DFT results

Compound; Space group; Case; Method; Mean atomic volume [A^3/atom]; measured
NbAlN; #129; -; DFT (PBE); 13.2; -
PbSiC2; #25; -; DFT (PBEsol); 15.2; -
Nb3CN2; #155; -; DFT-LDA; 10.7; -
Lu2CdS4; Fd-3m; -; MACE-MPA-0 (machine-learned potential); 24.7; volume 23.41 Å³/atom (diffraction)
Hg3Se2; #113; -; DFT (PBEsol); 26.6; -
FeIr; #166; -; PET-OMat-S (machine-learned potential); 12.8; -
GeSn2S3Se3; #8; -; optB88-vdW; 24.3; -
Mn2AgAl; #123; ferromagnetic (110) planes stacked antiferromagnetically; DFT-LDA; 13.3; -